Simulation summary

Calculations on Ti4N5 in #87 with MS-B86bl (remark: doubtful: it includes the strain energy of another functional's geometry) yield a formation energy of -1.4 eV atom⁻¹.

Calculations on Ag3AuS2 in #155 with HSE06 hybrid DFT yield a theoretical bandgap energy of 2.1 eV.

Calculations on VPd2Au in #123 (-1.5% strain applied along the [100] axis) with SevenNet-0 (machine-learned potential) yield an E_strain of 1.864 meV per atom and a stress along the uniaxial loading direction (positive for tension) of -2.692 GPa.

With r2SCAN meta-GGA, we obtain for Pd3AgCu2 in #164 a formation energy of -0.1 eV atom⁻¹.

Calculations on HfFe3Al2 in #65 with MACE-MPA-0 (machine-learned potential) yield a maximum zone-centre phonon frequency ω_max of the modelled cell of 313.4 cm-1.

With GGA-PBEsol, we obtain for Ag2HfI6 in #148 a theoretical bandgap energy of 1.3 eV.

With GGA-PBEsol, we obtain for BaPbBO3Br in #143 a CBM effective mass of 1.37 mₑ.

With PET-OMAD-S (machine-learned potential), we obtain for Sc4Cu3Ag in #229 a Voigt–Reuss–Hill shear modulus of 38.31 GPa, a Young's modulus (Voigt–Reuss–Hill average) of 100.6 GPa, a maximum zone-centre phonon frequency ω_max of the modelled cell of 244.1 cm-1, an alloy formation enthalpy from the Pm-3m parent compounds ScAg and ScCu of 21.86 meV per atom, a Hill-averaged Poisson ratio of 0.313 and a longitudinal sound velocity v_l (polycrystalline) of 4.952 km/s.

With r2SCAN meta-GGA, we obtain for α-Sn in #227 ((001) biaxial strain, ε = -1.2%) a DOS within ~0.2 eV of E_F of 0.028 states/eV per atom, an E_strain of 2.252 meV per atom and an average in-plane stress (σ_xx + σ_yy)/2 (tensile > 0) of -0.860 GPa.

Calculations on ScInW2O8 in #164 with HSE06+BSE yield a binding energy of the first direct exciton of 1.048 eV, a lowest bright exciton energy of 3.879 eV and a refractive index at λ = 589 nm from the Bethe–Salpeter equation of 2.064.

With PET-MAD-S 1.6 (machine-learned potential), we obtain for LaAl3C3 in #194 a volume per atom of 13 Å³ per atom.

Calculations on BaSr2W2O9 in #160 with r2SCAN+D3(BJ) yield a relative permittivity ε_r (electronic contribution, averaged over directions) of 4.436, a direction-averaged n(0) of 2.106 and a double refraction (n_e − n_o) of -0.121.

With PET-OMat-S (machine-learned potential), we obtain for NaTlBa2Br6 in R3 a volume per atom of 42 Å³ per atom.

Calculations on TaTiWMo in #216 with PET-OMAD-S (machine-learned potential) yield a Voigt–Reuss–Hill shear modulus of 38.21 GPa, a Young's modulus (Voigt–Reuss–Hill average) of 107.6 GPa, an elastic stiffness coefficient c11 of 259.0 GPa, an elastic stiffness coefficient c12 of 163.9 GPa, an elastic stiffness coefficient c44 of 33.00 GPa and a Hill-averaged Poisson ratio of 0.408.

Calculations on Sn2CSi5 in #35 with GGA-PBEsol yield a lowest zone-center optical phonon frequency (negative if imaginary) of 72.45 cm-1.

With AM05, we obtain for Cs2KMoI6 in Fm-3m a largest local spin magnetic moment μ_spin of 2.374 Bohr magnetons.

With PET-OMat-S (machine-learned potential), we obtain for Co3In2B2 in #65 (remark: without LO-TO splitting) a highest optical phonon frequency at Γ of 828 cm-1.

Calculations on ordered Rb0.5Na0.5MgAs in #99 with optB88-vdW yield a formation energy of -0.8 eV atom⁻¹.

Calculations on RbAgTe in #129 with r2SCAN+D3(BJ) yield a theoretical bandgap energy of 1.2 eV.

Calculations on NiSnP in F-43m with SOGGA11 yield a DOS within ~0.2 eV of E_F of 0.720 states/eV per atom and a mean Fermi velocity ⟨v_F⟩ of 4.760 10⁵ m/s.

With BEEF-vdW, we obtain for Pt2CuZn in Fm-3m a DOS within ~0.2 eV of E_F of 0.172 states/eV per atom and a mean Fermi velocity ⟨v_F⟩ of 10.25 10⁵ m/s.

Calculations on gamma-TeO2 in #19 (-3.6% strain applied along the [100] axis) with r2SCAN meta-GGA yield a theoretical direct gap E_g,dir of 3.677 eV. When unstrained TeO2 (alpha-TeO2 (paratellurite), P41212) is measured, the smallest direct gap is 3.79 eV (powder, diffuse reflectance spectroscopy).

With SevenNet-l3i5 (machine-learned potential), we obtain for Ta2WVP4 in #187 a bulk elastic modulus of 224 GPa.

With PET-OMat-S (machine-learned potential), we obtain for ReWCr10 in #12 a Voigt–Reuss–Hill shear modulus of 122.4 GPa, a Young's modulus (Voigt–Reuss–Hill average) of 311.3 GPa, a maximum zone-centre phonon frequency ω_max of the modelled cell of 325.1 cm-1, an alloy formation enthalpy from the Cmmm parent compounds WCr5 and ReCr5 of -2.689 meV per atom, a Hill-averaged Poisson ratio of 0.272 and a longitudinal sound velocity v_l (polycrystalline) of 6.255 km/s.

Calculations on CdHfZn in I4mm with GGA-PBEsol yield a lowest zone-center optical phonon frequency (negative if imaginary) of 95.73 cm-1, a basal-plane ρ_e-ph at 300 K of 12.53 μΩ·cm, a ρ_ph(300 K) along c of 31.73 μΩ·cm, an EPC constant λ of 0.320 and an electronic MFP λ_e (T = 300 K) of 8.233 nm.

Calculations on AgTlSnF6 in #149 with SevenNet-l3i5 (machine-learned potential) yield a bulk elastic modulus of 22 GPa.

Calculations on Ga2Al2N3P in #35 with LAK yield a CBM effective mass of 0.25 mₑ.

Calculations on Na2NiO2 in #164 with GGA-PBEsol (remark: without LO-TO splitting) yield a highest optical phonon frequency at Γ of 440 cm-1.

With HSE06 hybrid DFT, we obtain for Y2FeNi in #123 a theoretical bandgap energy of 0.0 eV.

Calculations on AlB2-type ScZn2 with GGA-PBEsol (remark: without LO-TO splitting) yield a highest optical phonon frequency at Γ of 228 cm-1.

Calculations on ordered Sc0.5In0.5N in #59 with BLYP yield a hole effective mass (harmonic mean over directions) of 0.599 mₑ.

Calculations on Mg2GeO4 in #164 with GGA-PBEsol yield a θ_D from elastic constants of 595.0 K.